Crystal; Space group; System; Functional; Remark; Result; observed
Ag3In2CoO6; C2/m; -; DFT-LDA; doubtful: the gap is so narrow that the bands may be inverted; hole mass (harmonic mean over directions) 1.387 m_e; -
YScIn2N4; Fmmm; +3% uniaxial strain along [010], other dimensions held; PET-OMat-S (machine-learned potential); -; "energy relative to the unstrained cell 8.134 meV/atom; uniaxial stress, positive in tension 6.255 GPa"; -
Ti4CoAl7; Imm2; -; PBE+rVV10L; doubtful: it includes the strain energy of another functional's geometry; formation energy -0.41 eV per atom; -
corundum-type gallium sesquioxide; -; -; DFT (PBE); -; calculated band gap 2.34 eV; band gap 5.1 eV (α, corundum)
Au; Fm-3m; -; SevenNet-l3i5 (machine-learned potential); -; "shear modulus (Hill average) 9.85 GPa; Young's modulus (Hill average) 28.88 GPa; Poisson's ratio (Hill average) 0.465; longitudinal speed of sound in a polycrystal 2.905 km/s; transverse speed of sound in a polycrystal 0.739 km/s; elastic Debye temperature 95.61 K"; shear modulus 28.2 GPa (polycrystal), Young's modulus 80 GPa (fcc, 298 K), Poisson's ratio 0.4269 (cubic, 298 K), longitudinal speed of sound 3240 m/s, or 3.24 km/s (293 K, hard drawn), transverse speed of sound 1.2 km/s (approximate), Debye temperature 164 K (calorimetric, low temperature)
2H-tungsten(IV) selenide; -; +4.5% biaxial strain in the (0001) plane, other dimensions held; PBE+D3(BJ); without LO-TO splitting; highest zone-center phonon 290 cm⁻¹; unstrained WSe2 (P63/mmc): highest zone-centre phonon 310 cm⁻¹ (resonant Raman scattering)
Sc2Ge2Te5; P-3m1; -; rev-vdW-DF2; -; "lattice constant a 4.169 Å; lattice constant c 17.06 Å; density 5.645 g/cm³; mean distance to the nearest neighbour 2.916 Å; shortest distance from Ge to its first shell of neighbours 2.964 Å; longest distance from Ge to its first shell of neighbours 2.992 Å"; -
Ag3Ni3Sn2; No. 25; -; r2SCAN meta-GGA; doubtful: it includes the strain energy of another functional's geometry; formation energy 0.10 eV per atom; -